Calculated properties

crystal & symmetry & case & theory & theoretical VBM–CBM gap [eV] & observed \\
\hline
IrSbTe & P213 & - & evGW0@r²SCAN & 0.85 & - \\
CaAu2AgZn2 & P-3m1 & -3% biaxial strain in the (0001) plane & HSE06 & 0.00 & - \\
SnCa$_4$Te$_5$ & I4/mmm & - & TASK & 1.24 & - \\
MgYZn2Ga & I-4m2 & - & HSE06 & 0.00 & - \\
K2SrTa2O7 & I4/mmm & at 3 GPa & DSH & 5.11 & K2SrTa2O7 (I4/mmm): optical gap = 3.8 eV (roughly, at an unstated temperature, by diffuse reflectance, on a powder) \\
SnGa$_4$Sb$_2$Te & I$\bar{4}$2m & - & r²SCAN0 & 1.44 & - \\
BaZrF6 & Cmme & +1.5% biaxial strain in the (001) plane & DD-r²SCANH & 11.85 & - \\
B2Al4N5P & P3m1 & - & HSE06 & 0.00 & - \\